crystal & space group & method & remark & atomic volume [A^3/atom] & measured \\
\hline
Cu2ZnGeSe4 & I-4 & vdW-DF2 & - & 25.0 & Cu2ZnGeSe4 (I-42m): volume = 21.73 Å³/atom (diffraction) \\
double perovskite Ca$_{2}$InNbO$_{6}$ & - & r2SCAN+D4 & - & 12.4 & volume = 12.52 Å³/atom (diffraction) \\
marcasite-type FeSe$_{2}$ & - & PBEsol, at 300 K with vibrations, on the crystal relaxed again in that & - & 16.0 & volume = 16.58 Å³/atom (diffraction) \\
IrSe$_{2}$ & Pnma & vdW-DF2 & - & 22.4 & volume = 19.35 Å³/atom (diffraction) \\
HoPO$_{4}$ & I4$_{1}$/amd & PBEsol & - & 11.7 & volume = 11.86 Å³/atom (diffraction) \\
CoPS3 & C2/m & r²SCAN & - & 19.9 & - \\
Laves phase RbBi$_{2}$ & - & HSEsol & - & 35.9 & - \\
Ba$_{3}$ThSe$_{7}$ & Imm2 & vdW-DF3-opt2 & - & 31.1 & - \\
TiOCl & Pmmn & r2SCAN+D4 & - & 17.1 & volume = 17.14 Å³/atom (diffraction) \\
spinel HgCr$_{2}$S$_{4}$ & - & vdW-DF2 & - & 21.4 & - \\
Ba$_{3}$MgTa$_{2}$O$_{9}$ & P$\bar{3}$m1 & PBE0 & - & 13.7 & volume = 13.65 Å³/atom (diffraction) \\
Ta$_{2}$NiS$_{5}$ & Cmcm & vdW-DF-cx & - & 19.3 & - \\
Sm$_{2}$Mn$_{3}$Sb$_{4}$S$_{12}$ & C2/m & BEEF-vdW & - & 22.9 & volume = 22.05 Å³/atom (293 K, diffraction) \\
filled skutterudite LaFe$_{4}$Sb$_{12}$ & - & rVV10 & - & 23.6 & - \\
Yb & Fm$\bar{3}$m & LAK & - & 36.8 & Yb (P63/mmc): volume = 41.63 Å³/atom (diffraction) \\
CrC6O6 & Pnma & RPBE & it relaxed far from the starting structure & 22.1 & volume = 15.90 Å³/atom (diffraction) \\